Calculated properties

With LDA, we obtain for AuTe2I [Pmma, #51] (remark: doubtful) a DOS near EF (about ±0.2 eV) of 0.126 states/eV per atom.

Calculations on the Mn-Fe-Pd compound Mn2FePd3 [Cmmm, #65] (+1.8% shear strain between [100] and [001]) with PBEsol yield a DOS near EF (about ±0.2 eV) of 0.919 states/eV per atom, a spin polarization near the Fermi level of -63.91 %, a max. atomic spin moment ms of 3.673 μ_B, an energy relative to the unstrained structure of 1.252 meV atom⁻¹ and a stress in shear of 1.609 GPa.

With WC, we obtain for CuSnO2 (copper tin oxide) [P4mm, #99] a DOS near EF (about ±0.2 eV) of 0.446 states/eV per atom and a mean magnitude of the group velocity on the Fermi surface of 3.296 10⁵ m/s.

With PBEsol, we obtain for the Fe-Co-Ni compound FeCoNi [P3m1, #156] (-1% uniaxial strain along [0001]) a DOS near EF (about ±0.2 eV) of 1.281 states/eV per atom, a mean magnitude of the group velocity on the Fermi surface of 2.367 10⁵ m/s, a spin polarization near the Fermi level of -60.94 %, a max. atomic spin moment ms of 2.339 μ_B, an energy relative to the unstrained structure of 1.362 meV atom⁻¹ and a uniaxial stress (+ tensile, − compressive) of -3.380 GPa.

Calculations on TaNb [Cmmm] with optB86b-vdW yield a DOS near EF (about ±0.2 eV) of 1.414 states/eV per atom and a mean magnitude of the group velocity on the Fermi surface of 5.343 10⁵ m/s.

Calculations on TiVO4 (titanium vanadium oxide) [Cmmm, #65] with optB88-vdW yield a DOS near EF (about ±0.2 eV) of 0.466 states/eV per atom, a spin polarization near the Fermi level of 99.04 % and a max. atomic spin moment ms of 0.914 μ_B.

With revTPSS, we obtain for alpha-stannous oxide a DOS near EF (about ±0.2 eV) of 0.053 states/eV per atom.

With PBE, we obtain for L12 Ni3Ge [Pm-3m] (on the lattice of Ni3Si) (remark: doubtful) a DOS near EF (about ±0.2 eV) of 0.469 states/eV per atom.

Calculations on cubic perovskite potassium cobalt trifluoride (on the lattice of KCrF3) with PBEsol yield a DOS near EF (about ±0.2 eV) of 0.982 states/eV per atom, a spin polarization near the Fermi level of -100 % and a max. atomic spin moment ms of 2.698 μ_B. Experiment gives unstrained KCoF3 (Pm-3m) an ordered moment of 3.33 μB (powder, for Co, neutron diffraction).

With WC, we obtain for the Mn-Co-Pt-Fe compound MnCoPt3Fe3 [P-4m2, #115] a DOS near EF (about ±0.2 eV) of 0.748 states/eV per atom, a spin polarization near the Fermi level of -31.04 % and a max. atomic spin moment ms of 3.551 μ_B.

With PBEsol, we obtain for the Au-Cu compound Au3Cu [Pm-3m, #221] (remark: doubtful) a DOS near EF (about ±0.2 eV) of 0.249 states/eV per atom.

With TPSS, we obtain for TaNb3C4 [Cmmm] a DOS near EF (about ±0.2 eV) of 0.343 states/eV per atom.

Calculations on ScHfRu2 [P4/mmm] with PBE yield a DOS near EF (about ±0.2 eV) of 0.450 states/eV per atom and a mean magnitude of the group velocity on the Fermi surface of 6.123 10⁵ m/s.

With PBEsol, we obtain for Co3NiIn2 [Amm2] a DOS near EF (about ±0.2 eV) of 1.355 states/eV per atom, a spin polarization near the Fermi level of -65.86 % and a max. atomic spin moment ms of 1.452 μ_B.

Calculations on InGa3N3As [Amm2] with PBE yield a DOS near EF (about ±0.2 eV) of 0.088 states/eV per atom.

With PBEsol, we obtain for Cu3Ni [Pm-3m] a DOS near EF (about ±0.2 eV) of 0.528 states/eV per atom and a mean magnitude of the group velocity on the Fermi surface of 4.887 10⁵ m/s.

With PBE, we obtain for PbGe (lead germanide) [F-43m, #216] a DOS near EF (about ±0.2 eV) of 0.187 states/eV per atom and a mean magnitude of the group velocity on the Fermi surface of 7.897 10⁵ m/s.

With BLYP, we obtain for hexagonal Ni2In [P63/mmc] (at 16 GPa) (remark: doubtful: the average over energy may be far from the value at the Fermi level itself, and can even change the other way) a DOS near EF (about ±0.2 eV) of 0.571 states/eV per atom.

With PBE, we obtain for the Co-Cu compound Co3Cu [I4/mmm, #139] a DOS near EF (about ±0.2 eV) of 1.296 states/eV per atom, a mean magnitude of the group velocity on the Fermi surface of 2.456 10⁵ m/s, a spin polarization near the Fermi level of -75.17 %, a max. atomic spin moment ms of 1.733 μ_B, a direction-averaged ωp of 6.309 eV and an in-plane Drude plasma frequency of 6.272 eV.

Calculations on the Hf-Sn compound HfSn2 [P6_222, #180] with PBEsol yield a DOS near EF (about ±0.2 eV) of 0.409 states/eV per atom.

With LDA, we obtain for Cu2S [I41/amd] (+2.25% biaxial strain in the (001) plane) a DOS near EF (about ±0.2 eV) of 0.062 states/eV per atom.

With AM05, we obtain for CsCl-type PdCu (+2% biaxial strain in the (001) plane, other dimensions held) (remark: doubtful) a DOS near EF (about ±0.2 eV) of 0.655 states/eV per atom.

With r²SCAN+rVV10, we obtain for InAgO (indium silver oxide) [P4/mmm, #123] a DOS near EF (about ±0.2 eV) of 0.158 states/eV per atom, a mean magnitude of the group velocity on the Fermi surface of 7.048 10⁵ m/s, an elastic modulus C11 of 97.48 GPa, an elastic modulus C12 of 86.29 GPa, an elastic modulus C13 of 55.33 GPa and an elastic modulus C33 of 225.8 GPa.

With PBE, we obtain for IrNi2PtGe2Si2 [Pm, #6] a DOS near EF (about ±0.2 eV) of 0.263 states/eV per atom.

With PBE+D3(BJ), we obtain for Al2B2N3As [R3m, #160] (at 3 GPa) a DOS near EF (about ±0.2 eV) of 0.094 states/eV per atom.

Calculations on Ba2BiNbO6 (barium bismuth niobium oxide) [P4/mmm, #123] with PBE yield a DOS near EF (about ±0.2 eV) of 0.124 states/eV per atom.

With optB88-vdW, we obtain for Ga2NAs [P3m1, #156] a DOS near EF (about ±0.2 eV) of 0.147 states/eV per atom.

Calculations on MoZrCN [P3m1, #156] (+3% uniaxial strain along [0001], other dimensions held) with LDA yield a DOS near EF (about ±0.2 eV) of 0.654 states/eV per atom, a mean magnitude of the group velocity on the Fermi surface of 3.335 10⁵ m/s, an energy relative to the unstrained structure of 16.94 meV atom⁻¹ and a uniaxial stress (+ tensile, − compressive) of 16.10 GPa.

With PBE, we obtain for the Ag-Co-Al compound AgCoAl [I4mm, #107] (+4.5% biaxial strain in the (001) plane) a DOS near EF (about ±0.2 eV) of 0.516 states/eV per atom, an energy relative to the unstrained structure of 25.04 meV atom⁻¹ and an average in-plane stress (σxx + σyy)/2 (tensile > 0) of 6.037 GPa.

With PBE, we obtain for the Ru-Co-Al compound Ru3Co2Al5 [P2/m, #10] (+1.5% uniaxial strain along [100], other dimensions held) a DOS near EF (about ±0.2 eV) of 0.637 states/eV per atom, an energy relative to the unstrained structure of 2.761 meV atom⁻¹ and a uniaxial stress (+ tensile, − compressive) of 4.750 GPa.

With PBEsol, we obtain for the Sc-Ir-Cu-Al compound Sc4IrCuAl2 [R-3m, #166] (+1% biaxial strain in the (0001) plane) a DOS near EF (about ±0.2 eV) of 0.614 states/eV per atom.

Calculations on L12 Au3Ni (+3% uniaxial strain along [110]) with PBEsol (remark: doubtful) yield a DOS near EF (about ±0.2 eV) of 0.615 states/eV per atom and a mean magnitude of the group velocity on the Fermi surface of 5.053 10⁵ m/s.